With r2SCAN+rVV10, we obtain for CdO₄Sn₃ in Amm2, No. 38 (remark: without LO-TO splitting) a top zone-centre optical mode of 537 1/cm.

Calculations on H₆Na₂Sn in Fm3̄m, No. 225 with GGA-PBEsol (remark: without LO-TO splitting) yield a top zone-centre optical mode of 1505 1/cm.

Calculations on Ba₄GeO₈Si in Pmn2₁, No. 31 (under 8 GPa pressure) with PET-OMat-S (machine-learned potential) (remark: without LO-TO splitting) yield a top zone-centre optical mode of 912 1/cm.

Calculations on CGeSiSn in Cc, No. 9 (under 5 GPa pressure) with GGA-PBEsol (remark: without LO-TO splitting) yield a top zone-centre optical mode of 791 1/cm.

Calculations on BeSnPAs in I212121 with GGA-PBEsol (remark: without LO-TO splitting) yield a top zone-centre optical mode of 565 1/cm.

With r²SCAN, we obtain for CoFeTa₄ in I422, No. 97 (remark: without LO-TO splitting) a top zone-centre optical mode of 304 1/cm.

With PET-OMat-S+D3(BJ) (machine-learned potential), we obtain for S in Cmme (at 2 GPa) (remark: doubtful: it relaxed to a cell whose proportions differ from the given one's by over 8%; without LO-TO splitting) a top zone-centre optical mode of 742 1/cm. In experiments on S (orthorhombic S8, Fddd) at ambient pressure, the highest zone-centre phonon is 470 cm⁻¹ (powder, Raman).

With GGA-PBEsol, we obtain for ordered Ba₀.₅Sr₀.₅Si₂ in F4̄3m, No. 216 (remark: without LO-TO splitting) a top zone-centre optical mode of 352 1/cm.

With GFN1-xTB (tight binding), we obtain for ordered Sn₀.₂₅Si₀.₃₇₅Ge₀.₃₇₅ in Pm, No. 6 (ε_[001] = -1%, uniaxial) (remark: without LO-TO splitting) a top zone-centre optical mode of 374 1/cm.

Calculations on Mg7In in P-6m2 with GGA-PBEsol (remark: without LO-TO splitting) yield a top zone-centre optical mode of 260 1/cm.

With HSE, we obtain for NiPSc₂ in Amm2, No. 38 (remark: without LO-TO splitting) a top zone-centre optical mode of 329 1/cm.

With GFN1-xTB (tight binding), we obtain for ZrTi2Se6 in R-3 (+1.5% biaxial strain in the (0001) plane) (remark: doubtful: it relaxed to a cell whose proportions differ from the given one's by over 8%; without LO-TO splitting) a top zone-centre optical mode of 234 1/cm.

Calculations on Ag₂Ge₂LaSr in P3̄m1, No. 164 with vdW-DF-cx (remark: doubtful: it relaxed to a cell whose proportions differ from the given one's by over 8%; without LO-TO splitting) yield a top zone-centre optical mode of 180 1/cm.

With MACE-MPA-0 (machine-learned potential), we obtain for D022 Ni₃W (under 5 GPa pressure) (remark: without LO-TO splitting) a top zone-centre optical mode of 245 1/cm.

With GGA-PBEsol, we obtain for CsGeP in P3m1, No. 156 (remark: without LO-TO splitting) a top zone-centre optical mode of 322 1/cm.

Calculations on Br₆Cu₂Te in R3̄, No. 148 with optPBE-vdW (remark: without LO-TO splitting) yield a top zone-centre optical mode of 188 1/cm.

With PET-OMat-S (machine-learned potential), we obtain for BaBi₂O₆ in P3̄1m, No. 162 (remark: without LO-TO splitting) a top zone-centre optical mode of 536 1/cm.

With GGA-PBEsol, we obtain for AlBaCd in I4/mmm, No. 139 (keeping the BaMgAl lattice) (remark: without LO-TO splitting) a top zone-centre optical mode of 221 1/cm.

Calculations on Li₃PSSe₃ in Cm, No. 8 with optB88-vdW (remark: without LO-TO splitting) yield a top zone-centre optical mode of 479 1/cm.

Calculations on H₆PtZn in R3̄, No. 148 with SevenNet-l3i5 (machine-learned potential) (remark: without LO-TO splitting) yield a top zone-centre optical mode of 1802 1/cm.

With GGA-PBEsol, we obtain for gamma'-molybdenum monocarbide (under 4 GPa pressure) (remark: without LO-TO splitting) a top zone-centre optical mode of 725 1/cm.

With HSE, we obtain for Au₂NiZn in Pmmm, No. 47 (remark: without LO-TO splitting) a top zone-centre optical mode of 203 1/cm.

Calculations on AlNPTl in Pmc2₁, No. 26 with r²SCAN (remark: without LO-TO splitting) yield a top zone-centre optical mode of 753 1/cm.

Calculations on EuAgSF in P4/nmm with r²SCAN (remark: without LO-TO splitting) yield a top zone-centre optical mode of 298 1/cm.